DFT results

PBEsol predicts that LaY3Hf2Ta2N10 (space group Pm) has a computed smallest valence-to-conduction band separation at the same k-point of 0.44 eV.
PBE0 predicts that Sr2Sc2O5 (space group Cmcm) has a computed smallest valence-to-conduction band separation at the same k-point of 5.67 eV, a computed energy gap including spin-orbit interaction of 5.54 eV, a crystallographic density Dx of 4.64 g cm⁻³ and an energy above the lowest-energy combination of other phases of 82 meV atom⁻¹.
HSE06 predicts that ScRhTe (space group F-43m) has a computed smallest valence-to-conduction band separation at the same k-point of 1.07 eV.
HSE06 gives potassium cadmium fluoride (KCdF3) (space group Pnma) a computed smallest valence-to-conduction band separation at the same k-point of 6.20 eV.
HSE06 predicts that NaSiSe2 (space group P2/m) has a computed smallest valence-to-conduction band separation at the same k-point of 1.83 eV and a computed energy gap including spin-orbit interaction of 1.81 eV.
r²SCAN gives Be2BPN4 (space group I-42m) a computed smallest valence-to-conduction band separation at the same k-point of 4.03 eV.
HSE06 gives Ag2BiF5 (space group Pnma) a computed smallest valence-to-conduction band separation at the same k-point of 2.68 eV and a crystallographic density Dx of 6.87 g cm⁻³.
HSE06 gives BeGaAsTe (space group R3m) a computed smallest valence-to-conduction band separation at the same k-point of 1.73 eV and a computed energy gap including spin-orbit interaction of 1.53 eV.
HSE06 predicts that LiAgAl2Se4 (space group I-4) has a computed smallest valence-to-conduction band separation at the same k-point of 3.23 eV and a computed energy gap including spin-orbit interaction of 3.15 eV.
HSE06 predicts that Li6ZnSi3Te2Se8 (space group C2) has a computed smallest valence-to-conduction band separation at the same k-point of 3.13 eV and a computed energy gap including spin-orbit interaction of 2.94 eV.
HSE06 gives ordered GeSe0.75S0.25 (space group Pmn21) a computed smallest valence-to-conduction band separation at the same k-point of 1.19 eV.
HSE06 predicts that SrPtO3 (space group R-3) has a computed smallest valence-to-conduction band separation at the same k-point of 3.06 eV.
HSE06 predicts that CuHgBeAlTe4 (space group I-4) has a computed smallest valence-to-conduction band separation at the same k-point of 1.82 eV and a computed energy gap including spin-orbit interaction of 1.58 eV.
HSE06 gives Ba7H12F2 (space group P-6) a computed smallest valence-to-conduction band separation at the same k-point of 4.48 eV and a computed energy gap including spin-orbit interaction of 4.39 eV.
HSE06+D3 predicts that Tb2Te2S (space group R-3m) (remark: 4f levels left out) has a computed smallest valence-to-conduction band separation at the same k-point of 1.32 eV and a computed energy gap including spin-orbit interaction of 0.48 eV.
HSE06 gives TiSn2O4 (space group P42/mbc) a computed smallest valence-to-conduction band separation at the same k-point of 2.09 eV, a crystallographic density Dx of 5.38 g cm⁻³ and an energy above the lowest-energy combination of other phases of 34 meV atom⁻¹. Experimentally, it has a band gap of 1.5 eV (powder, surface photovoltage spectroscopy).
HSE06 predicts that LaCeLuPN5 (space group Fmmm) has a computed smallest valence-to-conduction band separation at the same k-point of 1.99 eV and a computed energy gap including spin-orbit interaction of 1.79 eV.
r2SCAN+U gives Ca3CrO5 (space group P4/nmm) a computed smallest valence-to-conduction band separation at the same k-point of 2.16 eV.
HSE06 gives defect chalcopyrite HgAl2S4 a computed smallest valence-to-conduction band separation at the same k-point of 3.25 eV and a computed energy gap including spin-orbit interaction of 3.14 eV.
HSE06 predicts that cubic double perovskite Sr2AlSbO6 has a computed smallest valence-to-conduction band separation at the same k-point of 4.13 eV and a computed energy gap including spin-orbit interaction of 4.13 eV.
HSE06 gives Li5CuS3 (space group C2/c) a computed smallest valence-to-conduction band separation at the same k-point of 3.48 eV, a crystallographic density Dx of 2.40 g cm⁻³ and an energy above the lowest-energy combination of other phases of 5 meV atom⁻¹.
HSEsol gives CsNa2Ge3S6 (space group P-1) a computed smallest valence-to-conduction band separation at the same k-point of 2.76 eV, a computed energy gap including spin-orbit interaction of 2.76 eV, a crystallographic density Dx of 2.91 g cm⁻³ and an energy above the lowest-energy combination of other phases of 34 meV atom⁻¹.
PBEsol gives 2H delafossite copper(I) aluminate a computed smallest valence-to-conduction band separation at the same k-point of 2.49 eV.
HSE06 gives Ca3MoO6 (space group P21/c) a computed smallest valence-to-conduction band separation at the same k-point of 4.00 eV and a computed energy gap including spin-orbit interaction of 3.80 eV.